Calculated properties

## CoCu<sub>4</sub>S<sub>7</sub>Si<sub>2</sub> (C2, No. 5)
GGA-PBEsol results
remark: not the ground state
cell volume per atom: 17.0 Å³/atom

## Sb<sub>2</sub>Se<sub>2</sub>Te (R-3m, No. 166), -1% uniaxial strain along [11-20]
r2SCAN+D3(BJ) results
cell volume per atom: 28.7 Å³/atom
measured: unstrained Sb2Se2Te (R3m): volume 28.79 Å³/atom (diffraction)

## Ba<sub>2</sub>Li<sub>3</sub>Se<sub>2</sub>Te<sub>2</sub> (I4/mmm, No. 139)
r²SCAN results
cell volume per atom: 28.2 Å³/atom

## La2MoO6 (I-42m)
GGA-PBEsol results
cell volume per atom: 16.2 Å³/atom
measured: volume 14.85 Å³/atom (diffraction)